crystal  space group  case  observed  theory  remark  result
Ga2AsSb  Pmc21  -1% uniaxial strain along [100]  -  PBE  -  unit-cell parameter a 4.181 Å; lattice constant b 7.323 Å; c lattice constant 6.959 Å; mass density 5.240 g/cc; mean nearest-neighbour (NN) spacing 2.539 Å; shortest As–X distance (X in the first shell) 2.493 Å
MoTiLi₂O₆  R3  -  -  r²SCAN  doubtful: it includes the strain energy of another functional's geometry  formation enthalpy -2.56 eV/atom
InCoNa₂F₇  Ima2  -  -  r²SCAN  -  magnetic moment per atom 0.27 μ_B/atom
ordered GaP₀.₂₅As₀.₅Sb₀.₂₅  P1  P1 order with 60% unlike pairs  -  PET-OMat-S (machine-learned potential)  -  total energy with respect to the Cm-ordered phase -0.105 meV/atom
AlBP₂  P3m1  -  -  r²SCAN  -  calculated direct gap Eg,dir 1.566 eV
HfCaH₆  R-3m  -  -  PBE  -  cell volume per atom 7.6 Å³ per atom
SiO₂  C2/c  +0.8% uniaxial strain along [001]  unstrained SiO2 (amorphous, fused quartz glass): density 2.2 g/cm³ (293 K)  PBEsol  -  unit-cell parameter a 8.864 Å; lattice constant b 4.968 Å; c lattice constant 8.954 Å; mass density 2.183 g/cc; mean nearest-neighbour (NN) spacing 1.616 Å; shortest Si–X distance (X in the first shell) 1.611 Å
Al  Fm-3m  -  volume 16.41 Å³/atom (diffraction)  LDA  -  cell volume per atom 15.8 Å³ per atom
cubic LaAlO3  Pm-3m  -  La2Al2O6 (R-3c): formation enthalpy -3588 kJ/mol, or -3.7185 eV/atom (298 K)  WC  doubtful: it includes the strain energy of another functional's geometry  formation enthalpy -3.40 eV/atom
ordered W₀.₅Mo₀.₅S₂  P-6m2  +2% biaxial strain in the (0001) plane  -  r2SCAN+rVV10  without LO-TO splitting  top zone-centre optical mode 461 cm^-1
Sc₂Ge₂S₅  P-3m1  -  -  rev-vdW-DF2  -  cell volume per atom 20.7 Å³ per atom
NbTa₂N₃  P-62m  -  -  RPBE  -  DOS at EF 0.120 states/eV per atom
Zn₂AuPd₄Ti  R-3m  -  -  PBE  -  formation enthalpy -0.47 eV/atom
Ge₂As₂Te₅  P-3m1  +1.2% biaxial strain in the (0001) plane  -  rVV10  -  strain along the (0001) plane normal -1.233 %
alpha-Ga4GeO8  C2/m  +1% biaxial strain in the (010) plane  -  PBEsol  -  electron effective mass 0.25 m₀
PtFe  Pm-3m  -  -  PBEsol  not the ground state; doubtful  electronic DOS in a window of about ±0.2 eV centered on the Fermi energy 1.381 states/eV per atom